PET-MAD-S 1.6+D3(BJ) (machine-learned potential) gives Sr$_{2}$ScAgF$_{8}$ (I4/mmm) an elastic constant C44 of 30.79 GPa, a Poisson's ratio (Hill average) of 0.317, a longitudinal speed of sound in a polycrystal of 5.382 km/s, a transverse speed of sound in a polycrystal of 2.785 km/s and an elastic Debye temperature of 383.4 K.
PBEsol gives NbMoN (P4/nmm) (-2% (001) biaxial strain) a volume of 11.9 Å³ per atom.
r2SCAN+D3(BJ) gives SbAsSe$_{3}$ (C2/m) a mean electron mass of 0.18 electron masses.
HSE12s gives Sc$_{2}$HfIr$_{2}$ (P$\bar{3}$m1) an elastic constant C33 of 177.2 GPa, an elastic constant C44 of 74.01 GPa, a Poisson's ratio (Hill average) of 0.326, a longitudinal speed of sound in a polycrystal of 4.491 km/s, a transverse speed of sound in a polycrystal of 2.281 km/s and an elastic Debye temperature of 281.9 K.
LDA gives Y$_{2}$Si$_{3}$Al$_{3}$ (Pmmm) (constrained to the Y$_{2}$Ga$_{3}$Al$_{3}$ lattice) a density of states within about 0.2 eV of the Fermi level of 0.456 states/eV per atom.
r2SCAN+D3(BJ)-ATM predicts that BaSrOsH$_{6}$ (F$\bar{4}$3m) has a static permittivity of 10.3.
MACE-MPA-0+D3(BJ) (machine-learned potential) predicts that SrNbSbO$_{6}$ (Cm) has a bulk modulus of 87 GPa.
r2SCAN gives Zr$_{4}$CoNi (I422) a density of states within about 0.4 eV of the Fermi level of 1.126 states/eV per atom, a highest zone-centre vibration of the computed cell of 203.4 cm⁻¹ and an energy of mixing from Zr2Co and Zr2Ni in the I4/mcm structure of 7.005 meV/atom.
r2SCAN+SOC predicts that Fe3Ge (Pm-3m) has a density of states within about 0.2 eV of the Fermi level of 0.401 states/eV per atom, a largest spin moment on one atom of 2.693 μB and a largest orbital moment on one atom, in size of 0.054 μB. When it is measured, the ordered moment is 2.2 μB (for Fe, magnetization and Mossbauer spectroscopy).
PET-MAD-S 1.6 (machine-learned potential) gives Zr$_{3}$CdC (Pm$\bar{3}$m) an energy of formation of -0.53 eV per atom.
HSE06 gives TaNbPt3 (Cmcm) a lowest optical phonon at the zone centre (negative if imaginary) of 69.07 cm⁻¹.
MACE-MPA-0 (machine-learned potential) gives La3YRh4 (Cm) a transverse speed of sound in a polycrystal of 1.606 km/s and an elastic Debye temperature of 188.7 K.
HSE06 predicts that AuHg$_{2}$BSe$_{2}$S$_{2}$ (Pmn2$_{1}$) has a mean electron mass of 0.18 electron masses.
AM05 gives SrLaPt2Sb2 (P-3m1) an energy of formation of -1.04 eV per atom.
r2SCAN+D4 predicts that K2NiF4-type Ca2SiO4 (I4/mmm) (+1% biaxial strain in the (100) plane) has a static permittivity of 15.2.
r2SCAN gives CsRbCaClI3 (Imm2) a highest zone-centre vibration of the computed cell of 272.4 cm⁻¹.
r2SCAN+D3(BJ) predicts that PtAgC$_{4}$N$_{4}$ (Cmcm) (remark: without LO-TO splitting) has a top optical phonon of 2275 cm⁻¹.
rVV10 gives Na$_{3}$Ba$_{3}$AsSb$_{2}$ (P$\bar{6}$2m) an elastic constant C13 of 18.40 GPa, an elastic constant C33 of 56.44 GPa, an elastic constant C44 of 22.69 GPa, a Poisson's ratio (Hill average) of 0.233, a longitudinal speed of sound in a polycrystal of 3.524 km/s and a transverse speed of sound in a polycrystal of 2.079 km/s.
HSE06 predicts that Na$_{2}$TiWN$_{4}$ (I$\bar{4}$) has a highest zone-centre vibration of the computed cell of 1022 cm⁻¹.
PBEsol+D3(BJ) predicts that Sr2AuN (R-3m) has a volume of 22.3 Å³ per atom. In the lab, Sr2AuN (Cmcm) shows a volume of 23.61 Å³/atom (diffraction).
HSE12s predicts that TaNiSi (F$\bar{4}$3m) has a bulk modulus of 209 GPa.
optB88-vdW gives LaPtGe$_{2}$Si (I4mm) (constrained to the LaNiGe$_{2}$Si lattice) a density of states within about 0.2 eV of the Fermi level of 0.277 states/eV per atom.
r2SCAN gives HfMg (P4/nmm) a resistivity from phonons at 300 K (in the basal plane) of 13.58 μΩ cm, a resistivity from phonons at 300 K (along c) of 28.64 μΩ cm, an electron-phonon coupling constant λ of 0.248 and an electrons' mean free path at 300 K of 16.46 nm.
SCAN0 predicts that MgBeGe$_{2}$P$_{4}$ (I$\bar{4}$) (-2% (110) biaxial strain) has a calculated band gap of 2.46 eV.
PBEsol+SOC gives Cs$_{2}$Na$_{2}$HgAs$_{2}$ (R$\bar{3}$m) (remark: without LO-TO splitting) a top optical phonon of 241 cm⁻¹.
r2SCAN+rVV10 gives AgPt$_{3}$ (Pmmm) a volume of 15.5 Å³ per atom. In experiments on AgPt3 (Pm-3m), the volume is 14.83 Å³/atom (diffraction).
PBEsol gives BaMgIn$_{2}$ (Fm$\bar{3}$m) a shear modulus (Hill average) of 6.17 GPa, a Young's modulus (Hill average) of 17.51 GPa, an elastic constant C11 of 54.15 GPa, an elastic constant C12 of 26.19 GPa, an elastic constant C44 of 3.31 GPa and a Poisson's ratio (Hill average) of 0.418.
LC-ωPBE gives KLaGe$_{2}$O$_{6}$ (Imm2) (remark: doubtful: the cell is unstable against strain in DFT) a shear modulus (Hill average) of 142.1 GPa, a Young's modulus (Hill average) of 351.7 GPa, a Poisson's ratio (Hill average) of 0.237, a longitudinal speed of sound in a polycrystal of 7.990 km/s, a transverse speed of sound in a polycrystal of 4.688 km/s and an elastic Debye temperature of 700.7 K.
SevenNet-0 (machine-learned potential) gives Pt$_{5}$SnSi (P4/mmm) an energy of formation of -0.52 eV per atom.
HSE06+D3(BJ) gives berndtite (stannic sulfide) (P$\bar{3}$m1) (-2% strain applied along the [1$\bar{1}$00] axis) a calculated band gap of 2.19 eV. Experiment gives unstrained SnS2 (2H polytype, hexagonal layered, P-3m1) a band gap of 2.25 eV (single crystal, 300 K, FTIR optical absorption).
PBEsol predicts that RhGeO$_{4}$ (Cmmm) (+2% strain applied along the [010] axis) has a lowest optical phonon at the zone centre (negative if imaginary) of 136.2 cm⁻¹.
LDA predicts that ScRuRhGa (F$\bar{4}$3m) has an energy of formation of -0.73 eV per atom.